Computed values

Measurements on CsAuI3 (I4/mmm) find a band gap of 1.31 eV. When mixed-valence perovskite CsAuI₃ is calculated with r2SCAN0, the calculated lowest direct bandgap is 2.06 eV.
When 1T-zirconium disulphide is calculated with HSE06+D3, the calculated lowest direct bandgap is 2.21 eV.
We ran HSE06+D3 on K2Zn(CN)4 (space group Fd-3m) and found that its calculated lowest direct bandgap is 7.92 eV.
We ran DFT-PBE on Li2EuGeS4 (space group I-42m) and found that its calculated lowest direct bandgap is 0.19 eV.
In the lab, CuAlS2 (I-42d) shows a band gap of 3.5 eV (chalcopyrite, direct). When chalcopyrite CuAlS2 (space group I-42d) (on the r2SCAN structure) is calculated with r2SCANh, the calculated lowest direct bandgap is 3.00 eV.
In the lab, Mg3Al2Si3O12 (Ia-3d) shows a band gap of 8.7 eV (pyrope, 300 K, normal-incidence specular reflectance). When pyrope (Mg₃Al₂Si₃O₁₂) is calculated with BEEF-vdW, the calculated lowest direct bandgap is 5.20 eV.
Measurements on BaGa4Se7 (Pc) find a band gap of 2.64 eV. We ran r2SCANh on BaGa4Se7 (space group Pc) (on the r2SCAN+rVV10 structure) and found that its calculated lowest direct bandgap is 2.70 eV.
In experiments on Ag2WO4 (Fd-3m), the band gap is 3.21 eV (powder, diffuse reflectance). We ran DFT-HSE06 on γ-disilver tungstate (space group Fd3̄m) and found that its calculated lowest direct bandgap is 3.36 eV.
Experiment gives BiOCl (P4/nmm) a smallest direct gap of 3.5 eV (298 K, optical absorption). When tetragonal BiOCl (space group P4/nmm) (on the r2SCAN+rVV10 structure) is calculated with LC-ωPBE, the calculated lowest direct bandgap is 9.06 eV.
We ran DFT-HSE06 on ZrGeTe₄ (space group Cmc2₁) (on the r2SCAN+rVV10 structure) and found that its calculated lowest direct bandgap is 0.86 eV.
We ran HSEsol on PbSiO3 (space group P2/c) and found that its calculated lowest direct bandgap is 4.20 eV.
Measurements on KI (Fm-3m) find a band gap of 6.3 eV. When B1 potassium iodide (on the r2SCAN+rVV10 structure) is calculated with an optimally tuned hybrid with spin-orbit coupling, the calculated lowest direct bandgap is 6.68 eV.
In experiments on Cs3Sb2Br9 (P-3m1), the optical gap is 2.3 eV (trigonal). We ran B3LYP on caesium antimony bromide (Cs₃Sb₂Br₉) (space group P3̄m1) and found that its calculated lowest direct bandgap is 3.19 eV.
Measurements on CsIO3 (R3m) find a band gap of 4.2 eV (powder). We ran DFT-HSE06 on caesium iodate (CsIO₃) (space group R3m) (on the r2SCAN structure) and found that its calculated lowest direct bandgap is 4.30 eV.
Experiment gives CaTiO3 (orthorhombic perovskite, Pnma) a smallest direct gap of 3.5 eV (Gamma-Gamma, approximate). We ran r2SCANh on cubic perovskite calcium titanium trioxide and found that its calculated lowest direct bandgap is 3.66 eV.
As measured, TlCl (Pm-3m) has a smallest direct gap of 3.42 eV. We ran LC-ωPBE on TlCl (space group Pm-3m) (on the r2SCAN+rVV10 structure) and found that its calculated lowest direct bandgap is 7.09 eV.
Experiment gives Na2Ta4O11 (R-3c) a smallest direct gap of 4.5 eV (powder, UV-vis diffuse reflectance). When Na2Ta4O11 (space group R-3c) is calculated with vdW-DF-cx, the calculated lowest direct bandgap is 3.64 eV.
When dinickel orthosilicate (Ni₂SiO₄) (space group Fd3̄m) is calculated with revPBE+D3 (remark: D3 may have made this false), the calculated lowest direct bandgap is 1.39 eV.
When erbium bismuth tungsten oxide (ErBiW₂O₉) (space group Pnma) (on the r2SCAN structure) is calculated with G₀W₀@HSE06 (remark: 4f levels left out), the calculated lowest direct bandgap is 5.16 eV.
When NaBO2 (space group R-3c) is calculated with B3LYP, the calculated lowest direct bandgap is 6.14 eV.
We ran DFT-HSE06 on rubidium silver vanadium sulfide (Rb₂AgVS₄) (space group Fddd) (on the r2SCAN+rVV10 structure) and found that its calculated lowest direct bandgap is 2.48 eV.
When rock-salt CaTe (space group Fm-3m) (on the r2SCAN+rVV10 structure) is calculated with DD-RSH-CAM with spin-orbit coupling, the calculated lowest direct bandgap is 3.73 eV.
Experiment gives Y3Ga5O12 (Ia-3d) an optical gap of 5.5 eV (295 K, absorption onset). We ran LAK on Y3Ga5O12 (space group Ia-3d) and found that its calculated lowest direct bandgap is 4.32 eV.
When rhombohedral titanous fluoride is calculated with r2SCANh, the calculated lowest direct bandgap is 1.93 eV.